{"compound": "inverse spinel magnesium gallate", "space_group": "No. 74", "method": "GGA-PBE", "energy relative to the Fd-3m phase [meV per atom]": -8.03}
{"compound": "Pt2Si3", "space_group": "No. 194", "system": "+0.8% (0001) biaxial strain", "method": "GGA-PBE", "V/N [Å^3/atom]": 16}
{"compound": "SrZnPF", "space_group": "No. 129", "method": "TPSS", "me* [m₀]": 0.25}
{"compound": "Na3SrYSe4", "space_group": "P-43m", "method": "r²SCAN", "harmonic average of the effective mass of holes over crystal directions [m₀]": 1.270}
{"compound": "BaAl2HfO6", "space_group": "No. 123", "method": "revTPSS", "me* [m₀]": 0.52}
{"compound": "Ca3Mn4Pb4", "space_group": "No. 121", "method": "GGA-PBE", "V/N [Å^3/atom]": 25}
{"compound": "Nb2MoRu9", "space_group": "P4/mmm", "system": "-4.5% biaxial strain in the (110) plane, other dimensions held", "method": "GGA-PBE", "DOS within ~0.4 eV of EF [states/eV per atom]": 0.940, "E(ε) − E(0) [meV per atom]": 142.9, "average in-plane stress (σxx + σyy)/2 (tensile > 0) [GPa]": -38.72}
{"compound": "SrVN2", "space_group": "No. 14", "method": "GGA-PBEsol", "remark": "doubtful: the gap is so narrow that the bands may be crossed or inverted", "theoretical energy gap [eV]": 0.1}
{"compound": "wurtzite InN", "space_group": "P63mc", "system": "-1.5% biaxial strain in the (0001) plane", "method": "GFN1-xTB (tight binding)", "E(ε) − E(0) [meV per atom]": 3.295, "average in-plane stress (σxx + σyy)/2 (tensile > 0) [GPa]": -2.045}
{"compound": "2H-tungsten diselenide", "method": "LDA", "V/N [Å^3/atom]": 20, "measured": "volume = 20.15 Å³/atom (diffraction)"}
{"compound": "SrNdZnTaO6", "space_group": "No. 216", "method": "MACE-MPA-0 (machine-learned potential)", "remark": "not the ground state", "frequency of the lowest Γ-point optical mode (negative values denote imaginary frequencies) [1/cm]": -257.3}
{"compound": "B1 cesium chloride", "method": "GW (G₀W₀@PBE)", "theoretical minimum vertical band gap [eV]": 7.704, "measured": "CsCl (Pm-3m): band gap = 8.3 eV"}
{"compound": "alpha-tungsten diphosphide", "system": "under uniaxial strain of -2.25% in the [100] direction", "method": "GGA-PBEsol", "longest P–neighbour distance in the first coordination sphere [angstrom]": 2.736, "average transverse strain [%]": 0.523}
{"compound": "Cu2NiS3", "space_group": "P-6m2", "system": "on the lattice of Cu2NiSe3", "method": "r²SCAN", "DOS within ~0.4 eV of EF [states/eV per atom]": 0.488, "degree of spin polarisation around EF [%]": -34.00, "largest on-site spin moment [Bohr magnetons]": 1.213}
{"compound": "fluorite-type cobalt disilicide", "space_group": "No. 225", "method": "PET-OMat-S (machine-learned potential)", "frequency of the lowest Γ-point optical mode (negative values denote imaginary frequencies) [1/cm]": 318.7}
{"compound": "Hf2TiN3", "space_group": "C2/m", "system": "+2.4% uniaxial strain along [001]", "method": "GGA-PBE", "DOS within ~0.4 eV of EF [states/eV per atom]": 0.371, "E(ε) − E(0) [meV per atom]": 6.805, "applied uniaxial stress (σ > 0 for tension) [GPa]": 8.212}
{"compound": "ScGaInAlO6", "space_group": "No. 8", "system": "under uniaxial strain of +0.8% in the [010] direction", "method": "GGA-PBE", "remark": "doubtful", "harmonic average of the effective mass of holes over crystal directions [m₀]": 2.023}
{"compound": "potassium nonachlorodimolybdate(III)", "space_group": "No. 194", "method": "GGA-PBE", "frequency of the lowest Γ-point optical mode (negative values denote imaginary frequencies) [1/cm]": -41.92}
{"compound": "GdAuAl3", "space_group": "No. 107", "method": "PW91", "net magnetic moment μ [Bohr magnetons per atom]": 1.4}
{"compound": "Sr2HfMnO6", "space_group": "No. 123", "system": "-1.2% (001) biaxial strain", "method": "PET-OMat-S (machine-learned potential)", "remark": "not the ground state", "V/N [Å^3/atom]": 13}
{"compound": "SrCrSi3O9", "space_group": "No. 9", "method": "PBE+U", "V/N [Å^3/atom]": 13}
{"compound": "Co3PdB2", "space_group": "No. 42", "system": "under uniaxial strain of +1.5% in the [001] direction", "method": "GGA-PBEsol", "V/N [Å^3/atom]": 9}
{"compound": "Ag2H2OSe", "space_group": "No. 6", "method": "GGA-PBEsol", "mean radius of the first coordination shell around the selenium site [angstrom]": 1.526}
{"compound": "CdZnS2", "space_group": "P3m1", "system": "P3m1 order with 25% unlike pairs", "method": "r²SCAN", "a [angstrom]": 3.965, "lattice parameter c [angstrom]": 13.16, "crystal density [g/cc]": 4.483, "average nearest-neighbor distance ⟨dNN⟩ [angstrom]": 2.403}